FeCr3S6 in P-1 by DFT (r2SCAN) -> max. atomic moment 3.46 μB, saturation magnetization 0.26 T, magnetic energy difference ΔE = E$_{other}$ − E$_{FM}$ (lowest-energy other order) -109 meV per magnetic atom
tetragonal Ca$_7$Sb$_3$ON in I4mm, no. 107 by diffusion Monte Carlo on cohesion (with LDA's fixed nodes) -> DMC cohesive energy 3.88 eV per atom
rhombohedral Mg$_2$HfTiO$_6$ in R3, no. 146 by r²SCANh -> atomic volume 10.7 Å³ per atom
monoclinic Al$_3$BO$_6$ in P2$_1$, no. 4 by DFT (r2SCAN) -> modulus of elasticity in shear 146.3 GPa, modulus of elasticity in tension 362 GPa
NaNb2O4 in Pnnm by DFT-PBE -> magnetic moment 0.00 Bohr magnetons per atom
monoclinic Ba$_2$VSeS$_4$ in C2/m, no. 12 by hybrid DFT (HSE06) -> theoretical bandgap energy 1.57 eV
tetragonal HfVGe in I4/mmm, no. 139 by DFT-PBE -> D$_{calc}$ 10.02 g cm⁻³, energy above the convex hull of competing phases 13 meV atom⁻¹, cohesion energy 5.78 eV per atom, total DOS at the Fermi energy 0.51 per eV per atom
boron carbide (B$_{13}$C$_2$) by DFT (r2SCAN) -> atomic volume 7.3 Å³ per atom
rhombohedral silver bismuth sulphide in R$\bar{3}$m, no. 166 by r²SCAN+rVV10 -> atomic volume 21.9 Å³ per atom [experiment: AgBiS2 (P-3m1): volume 22.79 Å³/atom (diffraction)]
tetragonal Li$_2$YInO$_4$ in I$\bar{4}$m2, no. 119 by DFT (r2SCAN) -> D$_{calc}$ 5.00 g cm⁻³, energy above the convex hull of competing phases 21 meV atom⁻¹
hexagonal LiScAsH in P$\bar{6}$m2, no. 187 by DFT-PBE -> D$_{calc}$ 4.13 g cm⁻³, cohesion energy 3.51 eV per atom
orthorhombic Nb$_3$PtB$_4$ in Pmmm, no. 47, no spin by DFT-PBE -> theoretical bandgap energy 0.00 eV
BaCrH8 in I-4m2 by DFT (r2SCAN) -> formation energy from the elements -0.04 eV per atom
tetragonal K$_3$WO$_3$F$_3$ in I4mm, no. 107 by r²SCAN+rVV10 -> D$_{calc}$ 3.85 g cm⁻³, energy above the convex hull of competing phases 67 meV atom⁻¹, cohesion energy 4.96 eV per atom
hexagonal LaHBr$_2$ in P6$_3$/mmc, no. 194 by HSE06+D3 -> atomic volume 24.1 Å³ per atom
CoFeAlO4 in Imma by r²SCAN+U -> atomic volume 10.1 Å³ per atom
orthorhombic Pb$_2$BiO$_2$(AsO$_4$) in Cmc2$_1$, no. 36 by DFT (r2SCAN) -> theoretical bandgap energy 3.11 eV
hexagonal sodium zinc antimonide in P6$_3$mc, no. 186 by hybrid DFT (HSE06) -> atomic volume 22.8 Å³ per atom [experiment: NaZnSb (P4/nmm): volume 24.61 Å³/atom (diffraction)]
tetragonal Mn$_4$NiPt$_3$ in P4/mmm, no. 123 by DFT-PBE -> D$_{calc}$ 12.86 g cm⁻³, energy above the convex hull of competing phases 6 meV atom⁻¹, cohesion energy 5.01 eV per atom, total DOS at the Fermi energy 0.13 per eV per atom
Na2W3Mo3Se6 in P-6 by DFT (r2SCAN) -> atomic volume 21.5 Å³ per atom
tetragonal ZnInGaTe$_4$ in I$\bar{4}$, no. 82 by DFT (r2SCAN) -> magnetic moment 0.00 Bohr magnetons per atom
monoclinic manganese(III) oxide hydroxide in Cm, no. 8 by r²SCAN+U -> theoretical bandgap energy 1.57 eV
cubic ytterbium hexaboride in Pm$\bar{3}$m, no. 221 by DFT (r2SCAN) -> bulk modulus B 161 GPa [experiment: bulk modulus 166 GPa (200 K, from elastic constants)]
monoclinic NaGaSeS in Cc, no. 9 by the Wannier-Mott model (on r²SCAN's masses and permittivity) (remark: by the Wannier-Mott model) -> theoretical binding energy of the exciton associated with the optical gap 0.11 eV